bismuth tantalum oxide BiTaO4 (I41/a, tetragonal) / r²SCANh / theoretical band-gap energy: 4.52 eV; vs observed: BiTaO4 (phase not stated): band gap = 2.7 eV
Zr2NCl (P-3m1, trigonal) / r²SCAN+rVV10 / theoretical band-gap energy: 0.00 eV
RaBaPb (Pnma) / HSE06 / theoretical band-gap energy: 0.15 eV
rubidium copper chromium fluoride RbCuCrF6 (C2, monoclinic) / r²SCAN+rVV10 / theoretical band-gap energy: 1.01 eV
half-Heusler TiPdGe / HSE06 / theoretical band-gap energy: 0.97 eV
Pb4S3Br2 (Cmcm, orthorhombic) / HSE06 / theoretical band-gap energy: 1.94 eV
Cd2GeSe4 (I-4, tetragonal) / r²SCAN+rVV10 / theoretical band-gap energy: 1.42 eV
cubic SrF2 (Fm-3m, cubic) / HSE06 / theoretical band-gap energy: 8.96 eV
Ca(N3)2 (Fddd) / HSE06 / theoretical band-gap energy: 4.77 eV
La4O4Se3 (Amm2, orthorhombic) / HSE06+D3 / theoretical band-gap energy: 2.17 eV; vs observed: band gap = 1.9 eV (powder, diffuse reflectance)
RbBiCo2O6 (C2/m) / HSE06 / theoretical band-gap energy: 3.24 eV
KGeF3 (R-3m) / r²SCAN+rVV10 / theoretical band-gap energy: 4.10 eV